Al6N2P3Sb in Pm by DFT-r2SCAN -> volume 17.5 Å³ per atom
MgIn7La4Pt2Li2 in #1 by DFT-r2SCAN -> volume 24.2 Å³ per atom
ordered PbS0.2Se0.8 in #12, under biaxial strain of -1% in the (001) plane by PET-MAD-S 1.6 (machine-learned potential) -> volume 28.7 Å³ per atom
Ga3Al2N2As3 in #8 by DFT-PBEsol -> volume 17.2 Å³ per atom
MgCdZnS3 in #186 by BLYP -> volume 24.1 Å³ per atom
cadmium metaniobate in #12 by DFT (LDA) -> volume 12.8 Å³ per atom
Hf2RuAl3 in #194, +3.6% [11-20] uniaxial strain by DFT-r2SCAN -> volume 17.0 Å³ per atom
UCo4In in #216 by DFT (LDA) -> volume 13.0 Å³ per atom
In7Pb5 in Pmm2, +2.25% biaxial strain in the (001) plane by DFT-HSE06 -> volume 29.0 Å³ per atom
AgLiZnGeTe4 in #82 by DFT-PBEsol -> volume 29.1 Å³ per atom
ZrTaTi6 in #38 by DFT-r2SCAN -> volume 18.1 Å³ per atom
Ba2HgMoO6 in #225 by r2SCAN+rVV10 -> volume 14.9 Å³ per atom
La4SiO8 in #12 by SevenNet-0 (machine-learned potential) -> volume 16.6 Å³ per atom
LiSc2OsO6 in #14 by DFT-PBEsol -> volume 10.4 Å³ per atom
MgHg2Se3 in #164 by PET-OMAD-S (machine-learned potential) -> volume 22.1 Å³ per atom
Ti4AlPbC2 in #187 by DFT-PBEsol -> volume 14.4 Å³ per atom
HI3 in #11 by rev-vdW-DF2 -> volume 37.1 Å³ per atom
GaAl2Sb3 in #156 by DFT-PBEsol -> volume 29.1 Å³ per atom
Hf5WZn2 in #139 by DFT (LDA) (remark: doubtful: it relaxed to a cell whose proportions differ from the given one's by over 8%) -> volume 17.9 Å³ per atom
MoCo5 in Cmmm by PET-OMat-S (machine-learned potential) -> volume 11.3 Å³ per atom
AgIn5 in #140, at p = 3 GPa by r2SCAN+D3(BJ) -> volume 23.1 Å³ per atom
Ag2BaNb2O7 in #139 by DFT-PBEsol -> volume 14.0 Å³ per atom
Mg2LuBiO6 in R3 by DFT-r2SCAN -> volume 12.0 Å³ per atom
Cu2HgGeSeS2Te in #8 by DFT-PBEsol -> volume 22.3 Å³ per atom
ZnAuSb in P63mc by PET-OMat-S (machine-learned potential) -> volume 22.3 Å³ per atom
Co3Pd2Ge3 in #156 by DFT (LDA) -> volume 12.8 Å³ per atom
HfTaNb2S8 in #12 by rVV10 -> volume 20.5 Å³ per atom
niobium(IV) selenide in #194, under biaxial strain of -3% in the (0001) plane by GFN1-xTB (tight binding) -> volume 16.7 Å³ per atom; vs measured: unstrained NbSe2 (P-6m2): volume 22.24 Å³/atom (diffraction)
Ti2MnPt2CuAl2 in #115 by MS1 -> volume 13.9 Å³ per atom
Sr2ScNbO6 in P4/mcc by DFT-PBEsol -> volume 12.9 Å³ per atom
LiZrPdAl in #216 by rMS-RPBEl -> volume 16.0 Å³ per atom
C8H20Cu2I2N4S4 in #2 by r2SCAN+D3(BJ) -> volume 12.1 Å³ per atom; vs measured: volume 12.75 Å³/atom (296 K, diffraction)